Task: estimate the LDA result for Co3NiGeSi3 in Pm, #6 (keeping the Pt3NiGeSi3 lattice).
Answer: N(E) within ~0.2 eV of EF 0.607 states/eV per atom

Q: What does r2SCAN give for VWS4 in P-3m1, #164?
A: The net magnetic moment μ is 0.2 μB per atom.

Task: estimate the r2SCAN+D3(BJ) result for ZnSiN2 (zinc silicon nitride) in P-6m2, #187.
Answer: volume 11 Å3/atom

Q: What does PBEsol give for NiSe (nickel(II) selenide) in Fm-3m, #225 (+1.5% (001) biaxial strain, out-of-plane dimension fixed)?
A: The N(E) within ~0.2 eV of EF is 0.753 states/eV per atom, the ⟨vF⟩ is 6.870 10⁵ m/s, the strain energy per atom is 6.065 meV per atom and the mean in-plane normal stress in the tension-positive convention is 4.416 GPa.

Q: What does LDA give for Li4MoFe3P4 in Amm2, #38 (under biaxial strain of -2% in the (100) plane)?
A: The N(E) within ~0.4 eV of EF is 0.599 states/eV per atom, the spin polarisation in the vicinity of the Fermi level is -23.47 % and the maximum spin magnetic moment on a single atom is 0.934 μB.

Q: What does SevenNet-0+D3(BJ) (machine-learned potential) give for SnCaHf2O6 in Amm2?
A: The formation energy from the elements is -3.0 eV per atom.

Q: What does GLLB-SC give for tetragonal lead titanium oxide (+1.5% strain applied along the [110] axis) (remark: doubtful)?
A: The electron band mass is 1.26 m_0.

Q: What does PET-OMat-S (machine-learned potential) give for Ag3Cl2Br in Immm, #71?
A: The incompressibility is 40 GPa.

Q: What does PBE give for CdZn4SSe4 in R3m (+1.5% uniaxial strain along [0001], other dimensions held)?
A: The strain energy per atom is 1.539 meV per atom and the uniaxial stress (tension positive) is 1.548 GPa.

Task: estimate the PBEsol result for SrAl2SnO6 in P4/mmm, #123 (remark: doubtful).
Answer: N(E) within ~0.2 eV of EF 0.200 states/eV per atom

Q: What does LDA give for alpha-alane (aluminium hydride) (under biaxial strain of -1.6% in the (0001) plane)?
A: The calculated band gap is 2.0 eV.
As measured, unstrained AlH3 (R-3c) has an optical gap of 3.72 eV (powder, UV-vis diffuse reflectance absorption edge).

Task: estimate the PBE result for Pb6S3Se2Te in P4/mmm (at 0.5 GPa).
Answer: volume 30 Å3/atom

Task: estimate the PBE result for IrCo3 in P-6m2, #187.
Answer: N(E) within ~0.2 eV of EF 1.198 states/eV per atom, ⟨vF⟩ 2.752 10⁵ m/s, spin polarisation in the vicinity of the Fermi level -18.41 % and maximum spin magnetic moment on a single atom 1.717 μB

Q: What does MACE-MPA-0 (machine-learned potential) give for Ba2YCu4O8 (Y-124) in Cmmm, #65?
A: The volume is 14 Å3/atom.
In the lab, it shows a volume of 13.47 Å³/atom (diffraction).

Task: estimate the PBEsol result for Mn2CoNiGe2 in P-6m2, #187.
Answer: volume 12 Å3/atom

Q: What does PET-OMat-S (machine-learned potential) give for CrNbCN in R3m, #160?
A: The incompressibility is 256 GPa.

Q: What does r2SCAN give for NaTl-type LiGa?
A: The N(E) within ~0.2 eV of EF is 0.133 states/eV per atom.

Task: estimate the PET-OMAD-S (machine-learned potential) result for Ge3Si in P-6m2, #187 (+3% strain applied along the [0001] axis).
Answer: volume 22 Å3/atom

Task: estimate the PBE result for GaAlNSb in Pmm2.
Answer: formation energy from the elements -0.1 eV per atom

Task: estimate the WC result for PdCrO2 in C2/m.
Answer: calculated band gap 0.0 eV
When PdCrO2 (delafossite, paramagnetic, R-3m) is measured, the band gap is 0 eV (metallic, no gap).

Q: What does WC give for TaSbO5 in I4mm?
A: The formation energy from the elements is -1.8 eV per atom.

Q: What does RPBE give for Zr2CN in R-3m (+1% biaxial strain in the (0001) plane)?
A: The N(E) within ~0.2 eV of EF is 0.265 states/eV per atom, the ⟨vF⟩ is 7.876 10⁵ m/s, the strain energy per atom is 3.967 meV per atom and the mean in-plane normal stress in the tension-positive convention is 4.745 GPa.

Task: estimate the LDA result for a two-dimensional crystal of InS (indium(II) sulfide).
Answer: IP 6.6 eV

Q: What does MACE-MPA-0 (machine-learned potential) give for CoAgSi2 in Pmc21 (-1% biaxial strain in the (100) plane) (remark: doubtful: it relaxed to a cell whose proportions differ from the given one's by over 8%)?
A: The volume is 14 Å3/atom.